VMoP2 [P-3m1]
functional: MS2
remark: doubtful: it includes the strain energy of another functional's geometry
total-energy difference E − E(ordered P63/mmc): 32.94 meV atom⁻¹

Ag₂Sb₂MnSe₆ [#12], fixed Ag₂Sb₂MnS₆ cell
functional: PBEsol+DMFT
largest long-lived d-shell local moment in the paramagnetic state: 4.192 Bohr magnetons
maximum equal-time d-shell moment: 4.271 Bohr magnetons

GeSi₅ [#21], +3% equibiaxial strain in (001), other strain components zero
functional: r2SCAN meta-GGA
reciprocal of the direction-averaged inverse hole effective mass: 0.195 m_e
E_strain: 23.61 meV atom⁻¹
avg. in-plane stress (+ = tension): 5.825 GPa

Cd₄Mn₆TeS₃Se₆ [#6], FM state
functional: r2SCAN meta-GGA
enthalpy of formation: -0.83 eV/atom

CsIBr₆ [#148]
functional: DFT (PBEsol)
median photon energy of the optical transitions: 2.888 eV

Ge₃Si₃N₈ [#146]
functional: r2SCAN meta-GGA
computed E_gap: 3.61 eV

AlAsSSe₃ [#1], +1.6% strain along [010], no Poisson relaxation
functional: r2SCAN+D3(BJ)
computed E_gap: 1.35 eV

Zr₂HfS₂Se₄ [#156], +1.5% equibiaxial strain in (0001), other strain components zero
functional: r2SCAN+rVV10
computed minimum vertical band gap: 1.326 eV

Hf3ZrO8 [P-4m2], -1% biaxial strain in the (001) plane
functional: GLLB-SC
remark: doubtful
reciprocal of the direction-averaged inverse hole effective mass: 1.293 m_e

Hf5Mn4Ru [P4/mmm]
functional: HISS
remark: doubtful: it relaxed to a cell whose proportions differ from the given one's by over 8%
average DOS within approximately ±0.2 eV of the Fermi level: 0.281 states/eV per atom
spin polarization near the Fermi level: 7.64 %
largest single-site spin moment (m_max): 4.541 Bohr magnetons

CoPtNi2 [P4/mmm]
functional: EAM (force field)
K_0: 204 GPa

RbAg₃S₂ [#12]
functional: DFT (PBEsol)
remark: doubtful: the gap is so narrow that the bands may be inverted
electron band mass: 0.15 m_e

Ta3Nb2C5 [Immm], +2.25% biaxial strain in the (010) plane, other dimensions held
functional: optB88-vdW
average DOS within approximately ±0.2 eV of the Fermi level: 0.362 states/eV per atom

Ca₂Pb₄Se₃S₃ [#10]
functional: DFT (PBEsol)
mass per unit volume: 6.559 g cm⁻³
average distance from each atom to its closest neighbor: 2.946 angstrom
lattice parameter along the a axis: 7.255 angstrom
unit cell dimension b: 4.189 angstrom
cell length c: 10.35 angstrom
β (conventional cell): 90.00 degrees

AgZn₅ [#65]
functional: PET-OMat-S (machine-learned potential)
remark: without LO-TO splitting
highest phonon wavenumber at q = 0 (without LO–TO splitting): 166 cm-1

NiAg2Cu4 [R3m]
functional: optPBE-vdW
remark: doubtful: it includes the strain energy of another functional's geometry
enthalpy of formation: 0.14 eV/atom

MnPt₃Ni₁₂ [#123], fixed MnCo₃Ni₁₂ cell
functional: HSE06 hybrid DFT
average DOS within approximately ±0.4 eV of the Fermi level: 0.432 states/eV per atom
spin polarization near the Fermi level: -51.30 %
largest single-site spin moment (m_max): 3.758 Bohr magnetons

Mn₂Fe₃Ga₃ [#47]
functional: DFT (PBEsol)
average DOS within approximately ±0.2 eV of the Fermi level: 0.685 states/eV per atom
spin polarization near the Fermi level: -45.38 %
largest single-site spin moment (m_max): 2.492 Bohr magnetons

Zn2SnMg2Se5 [I4mm]
functional: r2SCAN meta-GGA
mean atomic volume: 21.4 Å³ per atom

MgSiO₃ post-perovskite, biaxial ε_∥ = -1%, (001) plane
functional: HSE06 hybrid DFT
mean atomic volume: 7.9 Å³ per atom
lab value: unstrained MgSiO3 (Pbca): volume 10.41 Å³/atom (diffraction)

AuHg₂InS₄ [#8]
functional: TASK
computed E_gap: 0.00 eV

Mg2MoO5 [Cmcm]
functional: HSE06 hybrid DFT
computed minimum vertical band gap: 3.458 eV

CoAg4Cu3 [P3m1]
functional: r2SCAN meta-GGA
net spin moment: 0.24 μ_B/atom

CaZn2Bi2 [P-3m1]
functional: PET-OMAD-S (machine-learned potential)
enthalpy of formation: -0.26 eV/atom

Hf₂TiPd₄P₄ [#6], -2.25% [001] uniaxial strain
functional: GAM
mean atomic volume: 15.5 Å³ per atom

TlCdCrBr₆ [#149]
functional: vdW-DF2
reciprocal of the direction-averaged inverse hole effective mass: 1.209 m_e
largest single-site spin moment (m_max): 2.846 Bohr magnetons

Zr₃NiO [#63], -1% [100] uniaxial strain
functional: r2SCAN meta-GGA
average DOS within approximately ±0.2 eV of the Fermi level: 0.658 states/eV per atom
E_strain: 1.208 meV atom⁻¹
axial stress under uniaxial loading (tensile positive): -2.348 GPa

MgAgAlTe₃ [#8]
functional: PET-MAD-S 1.6 (machine-learned potential)
G_VRH: 14.85 GPa
E_VRH: 39.84 GPa
Poisson's ratio from the Hill-averaged bulk and shear moduli: 0.341
polycrystalline longitudinal sound velocity: 3.609 km/s
speed of sound (shear waves, polycrystal): 1.772 km/s
Debye temperature from elastic constants: 187.2 K

Rh₅Ge [#12], +3% equibiaxial strain in (001), other strain components zero
functional: MACE-MPA-0 (machine-learned potential)
E_strain: 39.72 meV atom⁻¹
avg. in-plane stress (+ = tension): 13.51 GPa

YAuOS [#67], biaxial ε_∥ = +2%, (001) plane
functional: HSE06 hybrid DFT
longest Y bond length in the first coordination shell: 2.267 angstrom
strain perpendicular to the (001) plane: -1.969 %

RhRu₆ [#166]
functional: r2SCAN meta-GGA
enthalpy of formation: 0.09 eV/atom

GaBN2 [P3m1], +2% biaxial strain in the (0001) plane
functional: HSE06 hybrid DFT
computed minimum vertical band gap: 4.792 eV
reciprocal of the direction-averaged inverse hole effective mass: 0.672 m_e